First-principles data

r2SCAN+rVV10 run on trirutile-type Al2TeO6 finished: formation energy per atom = -2.45 eV per atom
DFT-r2SCAN run on AcIrGaSn2 (P4/nmm) finished: formation energy per atom = -0.62 eV per atom
r2SCAN+rVV10 run on LiReO2F4 (P-421m) finished: formation energy per atom = -2.46 eV per atom
DFT-r2SCAN run on Ru2VSb (Fm-3m) finished: formation energy per atom = -0.22 eV per atom
r2SCAN+U run on PbNiTeO6 (P312) finished: formation energy per atom = -1.13 eV per atom
DFT-r2SCAN run on PrNi2P2 (I4/mmm) finished: formation energy per atom = -1.04 eV per atom
r2SCAN+rVV10 run on BaZnF4 (Cmc2_1) finished: formation energy per atom = -3.45 eV per atom
r2SCAN+rVV10 run on KSrSb (Pnma) finished: formation energy per atom = -0.98 eV per atom
DFT-r2SCAN run on Hf5Sn3H8 (P-3m1) finished: formation energy per atom = -0.39 eV per atom
DFT-r2SCAN run on TmNi4B (P6/mmm) finished: formation energy per atom = -0.50 eV per atom
r2SCAN+rVV10 run on Li4OsO6 (C2/m) finished: formation energy per atom = -1.72 eV per atom
DFT-r2SCAN run on ordered Ba0.5Sr0.5O (P4mm) finished: formation energy per atom = -2.83 eV per atom
DFT-r2SCAN run on δ′-Ti2N finished: formation energy per atom = -1.44 eV per atom [experiment: Ti2N (P42/mnm): formation enthalpy -397.4 kJ/mol (handbook value quoted as experimental)]
DFT-r2SCAN run on MgMoO4·H2O (C2/c) finished: formation energy per atom = -2.01 eV per atom
DFT-r2SCAN run on Ni5Al3Si7 (I-4m2) finished: formation energy per atom = -0.49 eV per atom
r2SCAN+rVV10 run on SrV2O6 (C2/m) finished: formation energy per atom = -2.83 eV per atom
DFT-r2SCAN run on Ba2V2O7 (P-1) finished: formation energy per atom = -3.05 eV per atom
DFT-r2SCAN run on KSiHSe (C2/m) finished: formation energy per atom = -0.69 eV per atom
DFT-r2SCAN run on Ba2Pa6OsIr (Fm-3m) finished: formation energy per atom = 0.44 eV per atom
r2SCAN+rVV10 run on Ba2Ge (Pnma) finished: formation energy per atom = -0.66 eV per atom
r2SCAN+rVV10 run on antiperovskite La3InO finished: formation energy per atom = -1.63 eV per atom
DFT-r2SCAN run on GdRu2 (P6_3/mmc) finished: formation energy per atom = -0.26 eV per atom [experiment: formation enthalpy -65.1 kJ/mol (powder, direct synthesis calorimetry)]
DFT-r2SCAN run on YPtP (P-6m2) finished: formation energy per atom = -1.52 eV per atom
DFT-r2SCAN run on Ni3As2Se2 (P-3m1) finished: formation energy per atom = -0.32 eV per atom
DFT-r2SCAN run on GdPt2Sn (P6_3/mmc) finished: formation energy per atom = -1.03 eV per atom
DFT-r2SCAN run on ScNi2SiC (Cmcm) finished: formation energy per atom = -0.51 eV per atom
r2SCAN+rVV10 run on KCu4Te3 (P4/mmm) finished: formation energy per atom = -0.29 eV per atom
DFT-r2SCAN run on Zr3Cu4Ge4 (Immm) finished: formation energy per atom = -0.53 eV per atom
DFT-r2SCAN run on Pt2I3Cl (P21) finished: formation energy per atom = -0.28 eV per atom
DFT-r2SCAN run on K2MoO4 (Pnma) finished: formation energy per atom = -2.27 eV per atom [experiment: K2MoO4 (C2/m): formation enthalpy -1497.9 kJ/mol]
DFT-r2SCAN run on MgNi6Sb (Fm-3m) finished: formation energy per atom = -0.09 eV per atom
DFT-r2SCAN run on AlWReO8 (Cm) finished: formation energy per atom = -2.27 eV per atom